CuF3 (R-3c) (+1.2% biaxial strain in the (10-10) plane) was studied in DFT-r2SCAN, where its c lattice constant equals 13.08 Å, its mass density equals 4.160 g cm⁻³, its mean nearest-neighbour (NN) spacing equals 1.856 Å, its minimum first-shell coordination distance d_min of F equals 1.852 Å, its longest F–X distance (X = first-shell neighbor) equals 1.897 Å and its ε_⊥ (normal to the (10-10) plane) equals -0.811 %. Within PBEsol+D3, CuLi2RbSe2 (I4mm) is found to have a reciprocal of the direction-averaged inverse hole effective mass of 0.925 m_0, an elastic stiffness c11 of 43.13 GPa, an elastic stiffness c12 of 11.18 GPa, an elastic stiffness c13 of 24.72 GPa and an elastic stiffness c33 of 55.46 GPa. Within DFT-HSE06, TiAuAl (P-6m2) is found to have a formation energy from the elements of -0.48 eV/atom. β-W-type InNb3 (+1% biaxial strain in the (110) plane) was studied in DFT-HSE06, where its theoretical bandgap energy equals 0.00 eV. Experimentally, unstrained InNb3 (Pm-3n) has a band gap of 0 eV (a metal, no gap). Within DFT-PBEsol, Ti2VSiC4 (P3m1) (-1% uniaxial strain along [11-20]) is found to have a D(E) averaged from about 0.2 eV below to about 0.2 eV above E_F of 0.350 states/eV per atom, a total energy per atom referenced to zero strain of 0.848 meV/atom and a tension-positive uniaxial stress of -2.326 GPa. SiTe2 (I-42d) was studied in DFT-r2SCAN, where its atomic volume equals 34.6 Å^3/atom. GaNiTa (F-43m) (-1% biaxial strain in the (001) plane) was studied in DFT-PBEsol (remark: without LO-TO splitting), where its maximum zone-center phonon frequency (no LO-TO splitting) equals 282 cm-1. Within r2SCAN+SOC, Sn2In7 (P-31m) (+1.6% biaxial strain in the (11-20) plane) is found to have a D(E) averaged from about 0.2 eV below to about 0.2 eV above E_F of 0.437 states/eV per atom, a total energy per atom referenced to zero strain of 2.892 meV/atom and a mean in-plane normal stress in the tension-positive convention of 1.180 GPa. Within r2SCAN+SOC, RbICl2 (P6_3/mmc) is found to have an atomic volume of 47.1 Å^3/atom. BiCa2I (R-3m) was studied in DFT-PBEsol (remark: doubtful), where its total (electronic + ionic) dielectric constant equals 15.3. CuSiAsO (R3m) was studied in DFT-r2SCAN, where its reciprocal of the direction-averaged inverse hole effective mass equals 0.491 m_0. Within DFT-HSE06, InMn2CuTe4 (I-42m) is found to have an atomic volume of 31.5 Å^3/atom.